First-principles data

CuPt-ordered InGaSb2 [R3m] by PBEsol+D3 → volume 32 Å³/atom
PtFe2 [P-3m1] by AM05 → volume 13 Å³/atom
Ta2Nb2ZrMoN6 [P-6], on the lattice of Ta2Nb2VMoN6 by DFT (LDA) → theoretical VBM–CBM gap 0.0 eV
TaNb2C3 [Immm], -3.6% biaxial strain parallel to (100) by MACE-MPA-0 (machine-learned potential) → strain energy per atom 64.46 meV per atom, ⟨σ∥⟩ (tension positive) -26.32 GPa
Co3Ni2Si10 [C2/m] by DFT (LDA) → distance from nickel to the closest atom in its first coordination shell 2.291 Å, maximum first-shell bond length around nickel 2.322 Å
Li2TaNbO6 [R-3], -0.5% uniaxial strain along [11-20] by DFT-PBEsol (remark: doubtful: the result may have an error that comes from the set-up or the analysis) → CBM effective mass 0.60 m_e
PbHgSeTe [R3m] by DFT-PBEsol → electronic density of states near the Fermi level (within about 0.2 eV) 0.292 states/eV per atom, average vF 5.903 10⁵ m/s, polycrystalline shear modulus in the Voigt-Reuss-Hill approximation 11.17 GPa, Hill-averaged Young's modulus 31.15 GPa, elastic modulus C11 63.53 GPa, elastic modulus C12 43.40 GPa
YLuSi2O7 [C2], uniaxially strained by +0.75% along [010] by DFT-PBEsol → volume 13 Å³/atom
ScLuF6 [P2/m] by DFT-PBEsol → bulk modulus 99 GPa
ZrCl4 [P2/c], +2.4% uniaxial strain along [100], other dimensions held by DFT (LDA) → strain energy per atom 1.127 meV per atom, uniaxial normal stress (compression negative) 0.556 GPa
Co3Cu [I4/mmm], +0.8% biaxial strain parallel to (110) by DFT-PBEsol → net magnetic moment μ 1.3 μ_B/atom
Mn2Fe2PtNi5 [P4mm], uniaxially strained by -1% along [001] by r2SCAN+rVV10 → volume 12 Å³/atom
PtGe2 (platinum digermanide) [P6/mmm] by WC → electronic density of states near the Fermi level (within about 0.2 eV) 0.668 states/eV per atom, average vF 6.178 10⁵ m/s
Ti3InN4 [Pm-3m], lattice fixed to that of Hf3InN4 by DFT (LDA) → net magnetic moment μ 0.0 μ_B/atom
MoSi3C4 [P3m1] by DFT-PBEsol → volume 11 Å³/atom
RhCo7 [C2/m], uniaxially strained by -1% along [001] by DFT-PBEsol → net magnetic moment μ 1.5 μ_B/atom
Ti (titanium) [Im-3m] by WC (remark: doubtful: the cell is unstable against strain in DFT) → elastic modulus C11 101.5 GPa, elastic modulus C12 122.3 GPa, elastic modulus C44 38.46 GPa
MgCd5S6 [P31m], +3% uniaxial strain along [0001] by DFT-PBEsol → hole effective mass (harmonic mean over directions) 0.394 m_e, strain energy per atom 4.367 meV per atom, uniaxial normal stress (compression negative) 2.082 GPa
Co (cobalt) [Fm-3m], ferromagnetic by DFT-r2SCAN → electronic density of states near the Fermi level (within about 0.4 eV) 0.725 states/eV per atom, spin polarization near the Fermi level -65.41 %, largest single-site spin moment (m_max) 1.892 Bohr magnetons, ħω_p (directional average) 7.943 eV, direction-averaged resistivity scaling figure of merit (ρ0λ) 5.875 10⁻¹⁶ Ω m² [expt.: Co (P63/mmc): plasma energy = 3.97 eV (Drude fit by eye to infrared optical constants), product of resistivity and mean free path = 12.2 10⁻¹⁶ Ω m² (film, by Fuchs' model, Fuchs-Sondheimer fit of resistivity against thickness); Co (cubic close-packed (fcc), nanocrystalline, Fm-3m): ordered moment = 1.8 μB (film, 21.6 nm, for Co, 300 K, SQUID magnetometry)]
WMo [P2/m], +1% biaxial strain in the (001) plane by PET-OMAD-S (machine-learned potential) → volume 16 Å³/atom
Ni4AgPdSn2 [R3m] by DFT-PBEsol → volume 14 Å³/atom
TiVO4 [Cmmm], +1.6% biaxial strain parallel to (100) by DFT-PBE → electronic density of states near the Fermi level (within about 0.2 eV) 0.499 states/eV per atom, spin polarization near the Fermi level 99.67 %, largest single-site spin moment (m_max) 0.837 Bohr magnetons
BaNi2P2 [I4/mmm], +1% biaxial strain in the (001) plane by DFT-PBE → electronic density of states near the Fermi level (within about 0.2 eV) 0.729 states/eV per atom, strain energy per atom 1.191 meV per atom, ⟨σ∥⟩ (tension positive) 1.115 GPa
Cd3HgZn2Se6 [P3m1] by PET-MAD-S 1.6+D3(BJ) (machine-learned potential) → polycrystalline shear modulus in the Voigt-Reuss-Hill approximation 17.39 GPa, Hill-averaged Young's modulus 47.03 GPa, elastic modulus C11 74.18 GPa, elastic modulus C12 40.80 GPa, elastic modulus C13 38.18 GPa, elastic modulus C33 97.56 GPa